Computed values

With r²SCAN+U, we obtain for KNiO2 (I-42d, no. 122) a volume of 15 Å³/atom.

With r²SCAN+rVV10, we obtain for CuGaGe2P4 (Pmm2, no. 25) a volume of 19 Å³/atom.

Calculations on MgZn2As2 (P-3m1, no. 164) with HSEsol yield a volume of 19 Å³/atom.

Calculations on double perovskite Ba2ZnMoO6 with r²SCAN+U yield a volume of 13 Å³/atom.

As measured, SrGa2O4 (P21/c) has a volume of 14.42 Å³/atom (diffraction). Calculations on SrGa2O4 (Pmmn, no. 59) with r²SCAN yield a volume of 13 Å³/atom.

Calculations on Al7BN8 (P3m1) with r²SCAN yield a volume of 10 Å³/atom.

Measurements on MgGa2S4 (C2/c) find a volume of 20.81 Å³/atom (diffraction). Calculations on MgGa2S4 (Fd-3m, no. 227) with r²SCAN+rVV10 yield a volume of 19 Å³/atom.

With r²SCAN, we obtain for Zr5Ga3 (P6_3/mcm, no. 193) a volume of 20 Å³/atom.